Task: estimate the GAM result for Zn$_{4}$Ni$_{2}$Mn [R$\bar{3}$m, #166].
Answer: average volume per atom 13.7 Å³ per atom

Q: What does r2SCAN give for 4H-ZnS (+0.5% uniaxial strain parallel to [0001])?
A: The average volume per atom is 19.6 Å³ per atom.
Experiment gives unstrained ZnS (4-layer polytype, P63mc) a volume of 19.81 Å³/atom (diffraction).

Task: estimate the PBEsol result for anti-CdI2-type Ti$_{2}$O.
Answer: average volume per atom 11.9 Å³ per atom

Q: What does SCAN+rVV10 give for Fe$_{2}$CaSi$_{2}$ [I4/mmm, #139] (+2% uniaxial strain parallel to [100])?
A: The average volume per atom is 15.4 Å³ per atom.

Task: estimate the r2SCAN+D3(BJ)-ATM result for Ta$_{2}$K$_{3}$PO$_{9}$ [P$\bar{3}$m1, #164].
Answer: average volume per atom 11.1 Å³ per atom

Task: estimate the r2SCAN result for Heusler AlCu$_{2}$Ti (+1.5% uniaxial strain parallel to [110]).
Answer: average volume per atom 13.4 Å³ per atom
As measured, unstrained AlCu2Ti (Fm-3m) has a volume of 13.66 Å³/atom (diffraction).

Q: What does optB88-vdW give for Ta$_{2}$Si [I4/mcm, #140]?
A: The average volume per atom is 16.2 Å³ per atom.

Q: What does HSE06 give for SnCuHf [F$\bar{4}$3m, #216]?
A: The average volume per atom is 19.6 Å³ per atom.